First-principles data

As measured, unstrained PbFCl (P4/nmm) has a band gap of 5.2 eV (single crystal, reflection spectroscopy). According to DFT (PBEsol), matlockite (PbFCl) (No. 129) (-2.25% (001) biaxial strain) has a calculated energy gap of 3.17 eV.

Measurements on Ga2Th (I41/amd) find a band gap of 0 eV (Cc type, tetragonal, a metal, no gap). At the revTPSS level, Ga2Th (No. 141) shows a calculated energy gap of 0.00 eV.

According to HSE06@PBE, GaAlSb2 (F-43m) has a calculated energy gap of 1.06 eV.

Measurements on MoB2 (P6/mmm) find a band gap of 0 eV (hexagonal, metallic, no gap). At the PW91 level, AlB2-type molybdenum diboride shows a calculated energy gap of 0.00 eV.

According to PBE0@PBE, YNaSe2 (No. 166) has a calculated energy gap of 3.57 eV.

In experiments on AlGa2N3 (alloy, P63mc), the band gap is 4.09 eV (film, photoluminescence peak). According to r2SCAN meta-GGA, AlGa2N3 (No. 156) (P3m1-ordered, unlike-pair fraction 17%) has a calculated energy gap of 2.83 eV.

At the DFT (PBE) level, ScGaCaN2 (No. 160) shows a calculated energy gap of 1.71 eV.

At the r2SCAN meta-GGA level, ZnHg6SeTe6 (No. 160) (+2% [0001] uniaxial strain) shows a calculated energy gap of 0.00 eV.

Measurements on HfO2 (phase not stated) find a band gap of 5.8 eV. At the DFT-LDA level, HfO2 (P42/nmc) shows a calculated energy gap of 4.47 eV.

According to rVV10, Pb4C3Ge (No. 160) has a calculated energy gap of 0.00 eV.

According to GFN1-xTB (tight binding), a nanosheet of WSSe (-1% in-plane biaxial strain) has a calculated energy gap of 2.24 eV.

According to r2SCAN+rVV10, SbB6N7 (Fmm2) has a calculated energy gap of 0.00 eV.

According to DFT (PBE), AlGa2In3As6 (No. 21) has a calculated energy gap of 0.21 eV.

At the BLYP level, cubic PbZrO3 (Pm-3m) shows a calculated energy gap of 2.42 eV.

At the HSE06 hybrid DFT level, a nanosheet of AsSbSeTe2 (+6% in-plane biaxial strain) shows a calculated energy gap of 0.46 eV.

Measurements on Co2Si (Pnma) find a band gap of 0 eV (metallic, no gap). According to DFT-LDA, Co2Si (dicobalt silicide) (No. 225) has a calculated energy gap of 0.00 eV.